Computed values

According to DFT-HSE06, YCuSeS (space group P3m1) has a net magnetic moment of 0.00 μB/atom. At the HSE06+D3 level, LiAlTe2 (space group I-42d) shows a computed band gap of 2.94 eV. According to r²SCAN+rVV10, K5ThF9 (space group Cmc21) has a density of 3.87 g/cm³, an energy above competing phases of 7 meV/atom and a cohesive energy of 4.80 eV/atom. In the lab, it shows a density of 3.66 g/cm³ (single crystal, calculated from X-ray cell, X-ray diffraction). At the r²SCANh level, ZnTe (space group F-43m) shows a computed least direct gap of 2.34 eV, a computed band gap with spin-orbit coupling of 2.06 eV, a density of 5.61 g/cm³ and an energy above competing phases of -428 meV/atom. Experimentally, it has a band gap of 2.26 eV (298 K), a band gap of 2.26 eV and a density of 5.51 g/cm³ (cubic, 298 K). At the DFT-r2SCAN level, the (310) surface plane of Al9Rh3Nd2 (space group Cmcm, no. 63) shows a surface energy of 1.64 J/m2. At the DFT-r2SCAN level, CsCl-type PdCa (space group Pm-3m, no. 221) shows a volume of 21.5 Å³/atom. At the r²SCAN+rVV10 level, ScZnCsTe3 (space group Cmcm, no. 63) shows a formation energy of -1.20 eV/atom. According to r²SCAN+rVV10, the (120) surface plane of Al2ZnGeN4 (space group Pmn2_1, no. 31) has a surface energy of 2.34 J/m2. At the PBEsol+DMFT at 600 K with no U on the anions, paramagnetic, at long wavelengths level, α-manganese molybdate (double counting: following, bands: pbesol, kelvin: 600, wavelength: 633) shows a long-wave refractive index by DMFT of 2.153. Experimentally, MnMoO4 (C2/m) has a refractive index of 2.11 (mean index, strongly birefringent). According to DFT-r2SCAN, SnRh2La2 (space group P4/mbm, no. 127) has a lowest plasma frequency of any direction of 3.31 eV, a highest plasma frequency of any direction of 3.75 eV, a plasma frequency along a of 3.31 eV, a plasma frequency along b of 3.31 eV, a plasma frequency along c of 3.75 eV and a root-mean-square Fermi velocity of 4.35 10⁵ m/s. At the DFT-r2SCAN level, NaBiO3 (space group Pnma) shows a formation energy of -1.24 eV/atom. At the DFT-r2SCAN level, the (10-12) surface plane of HfSc (space group P-6m2, no. 187) shows a surface energy of 1.66 J/m2.